DFT results

At the r2SCAN level, tetragonal Ta₂WFe (space group P4/mmm, no. 123) (ferromagnetic (110) sheets with alternating magnetization) shows a calculated band-gap energy of 0.00 eV.
At the r2SCAN level, tetragonal Hf₃VCo₄ (space group P4/mmm, no. 123) shows an electronic DOS in a window of about ±0.2 eV centered on the Fermi energy of 0.444 states/eV per atom, a spin polarization near the Fermi level of 66.44 % and a maximum atom-resolved spin moment of 1.443 μ_B.
At the HSE06 level, tetragonal AgAlTe₂ (space group I4̄2d, no. 122) ((100) in-plane biaxial strain of -1.5%) shows a calculated band-gap energy of 2.11 eV. When unstrained AgAlTe2 (I-42d) is measured, the band gap is 2.3 eV.
According to HSE06, trigonal SrGaSiH (space group P3m1, no. 156) ((101̄0) in-plane biaxial strain of +2.4%) (remark: without LO-TO splitting) has a highest-frequency Γ mode without LO–TO splitting of 1121 cm-1.
At the PBEsol level, Ir3Ge7-type Mo₃Sb₇ (-1% [001] uniaxial strain) shows a cell volume per atom of 21.6 A^3/atom.
According to HSE06, FeIr2 (space group P-3m1) (spins up-up-down) (remark: doubtful) has an energy relative to the FM-initialized state of 3.530 meV per Fe atom.
According to r2SCAN, monoclinic V₃GaO₈ (space group Cm, no. 8) (magnetic ordering: ferromagnetic) has a net magnetic moment μ of 0.17 Bohr magnetons per atom.
At the PBEsol level, Sc4RhCo2Hg (space group R-3m) (+2.4% biaxial strain in the (0001) plane, other dimensions held) shows an electronic DOS in a window of about ±0.2 eV centered on the Fermi energy of 0.669 states/eV per atom, a spin polarization near the Fermi level of -6.25 %, a maximum atom-resolved spin moment of 0.593 μ_B, a ΔE vs. the undeformed cell of 15.11 meV/atom and an average in-plane normal stress (+ tensile, − compressive) of 5.678 GPa.
At the r2SCAN+SOC level, cubic PuAl₃ (space group Pm3̄m, no. 221) (+4.5% biaxial strain parallel to (001), zero out-of-plane strain) shows an electronic DOS in a window of about ±0.4 eV centered on the Fermi energy of 0.995 states/eV per atom, a maximum atom-resolved spin moment of 4.987 μ_B and a magnitude of the largest atomic orbital magnetic moment of 1.596 μ_B.
According to r2SCAN+D3(BJ), monoclinic C₂H₃N (space group P2₁/c, no. 14) (under 3 GPa) has a longest C–neighbour distance in the first coordination sphere of 1.154 Å and a volumetric change of -14.78 %.
At the PBEsol level, rhombohedral Cd₄La₃YPd₈ (space group R3̄m, no. 166) shows a ρ_calc of 9.022 g cm⁻³, a mean nearest-neighbour distance of 2.789 Å, an a-axis lattice constant of 9.229 Å, a c-axis length of 13.52 Å and a mean Y-site bond distance (CN = 8) of 3.006 Å.
At the evGW0@r2SCAN level, monoclinic BaTa₂Se₂S₄ (space group Cm, no. 8) (under 1 GPa) shows a calculated band-gap energy of 2.04 eV.
According to r2SCAN+rVV10, trigonal TiRuAl₃ (space group P3m1, no. 156) has a spectral reflectance at 589 nm of 47.21 %, an index of refraction n for 589 nm light of 3.252, an imaginary refractive index (589 nm) of 2.561, an index of refraction n for 193 nm light of 1.678 and an imaginary refractive index (193 nm) of 2.441.
According to r2SCAN, BaSrAu2S2Cl2 (space group P4mm) (remark: doubtful) has a hole effective mass (harmonic mean over directions) of 4.002 m_e.
At the LDA level, tetragonal Ti₂CrIr₂NiAl₂ (space group P4̄m2, no. 115) shows an elastic constant C13 of 188.2 GPa, an elastic constant C33 of 298.3 GPa, an elastic constant C44 of 128.1 GPa, a maximum atom-resolved spin moment of 1.089 μ_B, an E_MCA (positive: easy axis, negative: easy plane) of -0.056 meV/atom and a MAE per unit volume (positive for easy-axis anisotropy) of -0.681 MJ/m³.
At the HSE06 level, monoclinic CaZnO₂ (space group P2₁/m, no. 11) (under 2 GPa) shows a calculated direct band gap of 4.108 eV.
According to PBEsol, tetragonal MnCuCo₄Sn₂ (space group P4/mmm, no. 123) ((001) in-plane biaxial strain of -0.75%) has an a-axis lattice constant of 3.887 Å, a c-axis length of 13.47 Å, a ρ_calc of 9.656 g cm⁻³, a mean nearest-neighbour distance of 2.558 Å, a shortest bond length from Sn to its first coordination sphere of 2.556 Å and a longest Sn–neighbour distance in the first coordination sphere of 2.749 Å.
At the r2SCAN level, Cs3PO2S2 (space group Imm2) shows an E_form of -1.77 eV/atom.
According to PBEsol, Fe4Co3Ni (space group I4/mmm) (on the lattice of Fe4Co3Pt) has an electronic DOS in a window of about ±0.2 eV centered on the Fermi energy of 0.948 states/eV per atom, a spin polarization near the Fermi level of -68.98 %, a maximum atom-resolved spin moment of 2.724 μ_B, an E_MCA (positive: easy axis, negative: easy plane) of 0.140 meV/atom, a MAE per unit volume (positive for easy-axis anisotropy) of 1.922 MJ/m³ and an orbital moment m_orb of the most strongly magnetic element of 0.064 μ_B.
According to HSE06, monoclinic Mg₂TiGeO₆ (space group C2/m, no. 12) has a ρ_calc of 4.700 g cm⁻³, a mean nearest-neighbour distance of 1.937 Å, an a-axis lattice constant of 9.354 Å, a unit-cell parameter b of 2.836 Å, a c-axis length of 7.071 Å and a cell angle beta (conventional cell) of 93.04 °.
According to HSE06, ZrTiFe2Ir2Ga2 (space group P-4m2) has a calculated band-gap energy of 1.29 eV.
At the WC level, tetragonal SrCaTi₂N₄ (space group P4mm, no. 99) (remark: doubtful: it includes the strain energy of another functional's geometry) shows an E_form of -1.76 eV/atom.
At the PBEsol level, rhombohedral Fe₆CdSi (space group R3̄m, no. 166) (without spin polarization) shows an a-axis lattice constant of 3.923 Å, a ρ_calc of 8.672 g cm⁻³ and a mean nearest-neighbour distance of 2.322 Å.
At the r2SCAN level, monoclinic Lu₂AlNbO₇ (space group Cm, no. 8) shows a calculated direct band gap of 4.590 eV.